Volume: theory against experiment

### Li2AuBi (F-43m)
| source | value | notes |
|---|---|---|
| AM05 | 19.13 Å³/atom | calculated |
| DFT-PBE | 19.63 Å³/atom | calculated |
| DFT-r2SCAN | 19.16 Å³/atom | calculated |
| lab | 18.38 Å³/atom | diffraction |

### C18H8B2N4O4 (P-1)
| source | value | notes |
|---|---|---|
| HSE06+D3(BJ) | 11.43 Å³/atom | calculated |
| r²SCAN+D3(BJ) | 11.08 Å³/atom | calculated |
| rVV10 | 11.07 Å³/atom | calculated |
| lab | 11.64 Å³/atom | 173 K, diffraction |

### C12H20N2O6 (P-1)
| source | value | notes |
|---|---|---|
| r²SCAN+rVV10 | 8.03 Å³/atom | calculated |
| lab | 8.61 Å³/atom | 120 K, diffraction |

### CuAu-I-type MnIr
| source | value | notes |
|---|---|---|
| DFT (LDA) | 12.25 Å³/atom | calculated |
| DFT-r2SCAN | 13.55 Å³/atom | calculated |
| DFT-HSE06 | 14.46 Å³/atom | calculated |
| lab | 13.53 Å³/atom | diffraction |

### BaYb2NiO5 (Immm)
| source | value | notes |
|---|---|---|
| PET-OMat-S (machine-learned potential) | 13.47 Å³/atom | calculated |
| DFT-r2SCAN | 13.07 Å³/atom | calculated |
| DFT-HSE06 | 13.04 Å³/atom | calculated |
| lab | 13.11 Å³/atom | diffraction |

### KDy2Cl7 (P21/c)
| source | value | notes |
|---|---|---|
| r²SCAN+rVV10 | 26.61 Å³/atom | calculated |
| lab | 27.66 Å³/atom | diffraction |

### Cu3(CO3)2(OH)2 (P21/c)
| source | value | notes |
|---|---|---|
| r²SCAN+U | 10.13 Å³/atom | calculated |
| DFT-r2SCAN | 10.14 Å³/atom | calculated |
| lab | 10.11 Å³/atom | diffraction |

### NaFeS2 (I222)
| source | value | notes |
|---|---|---|
| DFT-r2SCAN | 26.23 Å³/atom | calculated |
| lab | 22.84 Å³/atom | diffraction |

### C9H9Cl3 (P-1)
| source | value | notes |
|---|---|---|
| r²SCAN+rVV10 | 10.5 Å³/atom | calculated |
| lab | 11.01 Å³/atom | 118 K, diffraction |
| lab | 11.17 Å³/atom | 190 K, diffraction |

### DyGa3 (Pm-3m)
| source | value | notes |
|---|---|---|
| DFT-r2SCAN | 18.93 Å³/atom | calculated |
| BEEF-vdW | 19.91 Å³/atom | calculated |
| lab | 19.48 Å³/atom | diffraction |

### RbGeB3O7 (Pna21)
| source | value | notes |
|---|---|---|
| DFT-r2SCAN | 12.95 Å³/atom | calculated |
| lab | 12.83 Å³/atom | 293 K, diffraction |

### VCr2C2 (Cmcm)
| source | value | notes |
|---|---|---|
| DFT-PBE | 9.23 Å³/atom | calculated |
| DFT-PBEsol | 8.95 Å³/atom | calculated |
| DFT-r2SCAN | 9.62 Å³/atom | calculated |
| lab | 9.27 Å³/atom | diffraction |